Simulation summary

[hybrid DFT (HSE06)] La2PtSi2 (C2/m, No. 12), neutral silicon-site vacancy (9-fold site), supercell size: 30 atoms, reference: pure elements (remark: doubtful: it includes the strain energy of another functional's geometry): energy of formation = 2.38 eV
[DFT-LDA] (001) Zr2N2O surface (C2/m, No. 12), slab thickness = 12.2 Å: ionization energy = 5.75 eV
[DFT (r2SCAN)] Nb3V8Mo (P3m1, No. 156), substitutional zirconium impurity at the niobium site (next to 4 Nb and 12 V), 1 in every 9 substituted: a = 5.067 angstrom, lattice parameter c = 8.065 angstrom, average bond length at the dopant site (16 nearest neighbors) = 3.011 angstrom, volume change per atom = 0.710 %
[r2SCAN+rVV10] BaBe2N2 (I4/mcm), (101) surface, 7.0 Å film (remark: doubtful: it includes the strain energy of another functional's geometry): specific surface energy = 1.23 J m⁻²
[rev-vdW-DF2] TaNb2WO8 (Imm2, No. 44): near-Fermi-level density of states (DOS, window half-width ≈ 0.4 eV) = 0.449 states/eV per atom
[hybrid DFT (HSE06)] GeSi5 (R3, No. 146): calculated largest energy gap near the Fermi level = 0.942 eV, calculated ε(lowest unoccupied) − ε(highest occupied) = 0.942 eV
[SCAN+rVV10] Ti2Pt2GeSi (R3m, No. 160), neutral germanium-site vacancy (site 2 of 2), 48-atom supercell (remark: doubtful): net magnetic moment of the simulation cell (spin only) = 0.222 Bohr magnetons, maximum site-projected spin moment = 0.053 Bohr magnetons
[DFT-LDA] Zr2TiTe6 (C2/m, No. 12): near-Fermi-level density of states (DOS, window half-width ≈ 0.2 eV) = 0.375 states/eV per atom
[HISS] sillimanite (Al2SiO5) (Pnma), As substituting for Si, 1 in 4: calculated largest energy gap near the Fermi level = 2.838 eV, calculated ε(lowest unoccupied) − ε(highest occupied) = 2.507 eV, net magnetic moment of the simulation cell (spin only) = 1 Bohr magnetons, maximum site-projected spin moment = 0.205 Bohr magnetons [measured: undoped Al2SiO5 (Pnma): band gap = 9.1 eV (single crystal, XPS valence edge plus core-level electron energy loss onset)]
[r2SCAN+rVV10] (100) Ca2MgPAs surface (Cmc2_1, No. 36), slab thickness = 8.4 Å: ionization energy = 3.87 eV
[DFT (PBEsol)] Ag2SnSSe2 (Cmc21), (010) surface, 3.6 Å film: electron affinity (EA) = 4.33 eV
[PET-OMat-S (machine-learned potential)] BeHgZn2S4 (R3m), Cu substituting for Zn (site 2 of 2), 1 in 8: substitution energy = 1.36 eV